ScAgS2 (C2) was studied in r²SCANh, where its calculated smallest direct gap equals 2.712 eV. Sr2TaNbO7 (Cm) (-4.5% biaxial strain in the (001) plane, other dimensions held) was studied in DFT (r2SCAN), where its mean distance to the nearest neighbour equals 1.932 Å, its shortest distance from Sr to its first shell of neighbours equals 2.320 Å and its longest distance from Sr to its first shell of neighbours equals 2.457 Å. ZrTa3C4 (Cmmm) was studied in LAK, where its calculated band gap equals 0.00 eV. YInSi2O7 (C2) was studied in mBJ (remark: doubtful), where its hole mass (harmonic mean over directions) equals 2.961 m_e. BaNi2Pb2O7 (I4/mmm) (at the lattice parameters of BaNi2Sn2O7) was studied in hybrid DFT (HSE06) (remark: doubtful), where its calculated band gap equals 0.88 eV. Within DFT (LDA), TiWCAs (P-6m2) is found to have a density of states within about 0.2 eV of the Fermi level of 0.410 states/eV per atom. cubic Na3Sb (uniaxial strain ε = +0.5% along [001]) was studied in revM06, where its volume equals 25.4 Å³/atom. When unstrained Na3Sb (P63/mmc) is measured, the volume is 29.48 Å³/atom (diffraction). Within HSEsol, Al2NP (P3m1) ((11-20) in-plane biaxial strain of +1.6%) is found to have a calculated band gap of 0.00 eV. ordered Al0.5Ga1.5S3 (P1) was studied in PBEsol+D3(BJ), where its formation energy equals -0.86 eV/atom. LaMnFeGe2 (I-4m2) was studied in HSE03, where its calculated band gap equals 0.00 eV. Zn2Al (Cmmm) (at the lattice parameters of Ag2Al) was studied in PET-MAD-S 1.6 (machine-learned potential) (remark: without LO-TO splitting), where its highest zone-center phonon frequency equals 217 cm-1. Within DFT (PBEsol), InCdBiBr2Cl4 (C2) is found to have a calculated band gap of 2.55 eV. Within SevenNet-0 (machine-learned potential), Zr2VWCo2Si4 (C222) is found to have a formation energy of -0.63 eV/atom. Within OFR2, Cu2CaGeSe4 (I-42m) is found to have a hole mass (harmonic mean over directions) of 0.735 m_e. A15 V3Si (Pm-3n) (+1.6% uniaxial strain along [111]) was studied in DFT (PBEsol) (remark: without LO-TO splitting), where its highest zone-center phonon frequency equals 363 cm-1. Within DFT (r2SCAN), MgAl2Se4 (P-42m) (remark: doubtful) is found to have a hole mass (harmonic mean over directions) of 0.886 m_e.